At the BLYP level, wurtzite HgTe (P63mc, No. 186) shows an atomic volume of 40.2 Å3/atom. Measurements on HgTe (F-43m) find a volume of 33.85 Å³/atom (diffraction).
According to r2SCAN meta-GGA, Ti4NbW3Cu4 (P-1, No. 2) (at 5 GPa) has an atomic volume of 14.4 Å3/atom.
According to DFT-LDA, L12 TiPd3 (Pm-3m) (-2.4% biaxial strain in the (111) plane) has an atomic volume of 13.6 Å3/atom. Experiment gives unstrained TiPd3 (Pm-3m) a volume of 13.94 Å³/atom (diffraction).
According to DFT (PBEsol), FeIn2SnO6 (R-3, No. 148) (spins alternating (10-11) planes) has an atomic volume of 12.4 Å3/atom.
At the r2SCAN meta-GGA level, Sn3Ti3C4Ge2 (P3m1, No. 156) (at 1 GPa) shows an atomic volume of 17.2 Å3/atom.
At the HSE06 hybrid DFT level, Ruddlesden-Popper Ba2ZrO4 (+2% uniaxial strain along [001]) shows an atomic volume of 17.0 Å3/atom. As measured, unstrained Ba2ZrO4 (I4/mmm) has a volume of 17.16 Å³/atom (diffraction).
According to PET-OMat-S (machine-learned potential), Mo3PtB4 (Pmmm, No. 47) has an atomic volume of 10.5 Å3/atom.
At the EAM (force field) level, PtCoCu6 (P4/mmm, No. 123) shows an atomic volume of 11.7 Å3/atom.
According to r2SCAN meta-GGA, Y9ZnGa2 (Cmmm) has an atomic volume of 28.4 Å3/atom.
According to r2SCAN meta-GGA, Sc5Sb4O (Immm, No. 71) has an atomic volume of 22.5 Å3/atom.
At the MACE-MPA-0 (machine-learned potential) level, Na2LiFeH6 (P-3m1, No. 164) shows an atomic volume of 10.9 Å3/atom.
According to MACE-MPA-0 (machine-learned potential), Zr2NbNi4Si4 (Imm2) has an atomic volume of 14.0 Å3/atom.
At the r2SCAN+rVV10 level, V4S2Te3Se3 (Pm, No. 6) shows an atomic volume of 21.8 Å3/atom.
At the MACE-MPA-0 (machine-learned potential) level, Ag8Pb (I4/mmm, No. 139) shows an atomic volume of 19.2 Å3/atom.
According to DFT (PBEsol), Pd5NiGe4 (Pm, No. 6) (+0.75% uniaxial strain along [100]) has an atomic volume of 15.2 Å3/atom.
According to PET-OMat-S (machine-learned potential), CuAgTlAlS4 (I-4) has an atomic volume of 22.2 Å3/atom.
According to HSE06+D3(BJ), C26H16O2 (P21/c, No. 14) (+2% biaxial strain in the (010) plane) (remark: doubtful: the cell isn't fully relaxed) has an atomic volume of 10.0 Å3/atom. When unstrained C26H16O2 (P21/c) is measured, the volume is 10.26 Å³/atom (296 K, diffraction).
According to DFT-LDA, SeO3 (Cmcm, No. 63) (remark: doubtful: it relaxed to a cell whose proportions differ from the given one's by over 8%) has an atomic volume of 16.9 Å3/atom. Experimentally, SeO3 (P-421c) has a volume of 15.32 Å³/atom (diffraction).
At the PET-OMAD-S (machine-learned potential) level, Ruddlesden-Popper Ba2SnO4 shows an atomic volume of 16.3 Å3/atom. As measured, Ba2SnO4 (I4/mmm) has a volume of 16.17 Å³/atom (diffraction).
At the SevenNet-0 (machine-learned potential) level, Cd4OTe3 (P3m1, No. 156) shows an atomic volume of 30.9 Å3/atom.
At the SevenNet-l3i5 (machine-learned potential) level, Al8Pb (I4/mmm, No. 139) shows an atomic volume of 18.5 Å3/atom.
At the PET-OMat-S (machine-learned potential) level, ScInGaNiO6 (R3, No. 146) shows an atomic volume of 11.2 Å3/atom.
At the MACE-MPA-0 (machine-learned potential) level, AlSiSb (P3m1, No. 156) (-1.5% biaxial strain in the (11-20) plane) shows an atomic volume of 26.1 Å3/atom.
According to PET-MAD-S 1.6 (machine-learned potential), CuGeSiP3 (P1, No. 1) (Cm order with 71% unlike pairs) has an atomic volume of 18.5 Å3/atom.